First-principles data

We ran LDA on SiGe (P-4m2) (+3% uniaxial strain parallel to [100]) and found that its mean atomic volume is 21.3 Å³/atom.

When ZrO2 (Pca21) is calculated with PET-OMat-S (machine-learned potential), the mean atomic volume is 11.6 Å³/atom. Experimentally, ZrO2 (Pca21) has a volume of 11.28 Å³/atom (diffraction).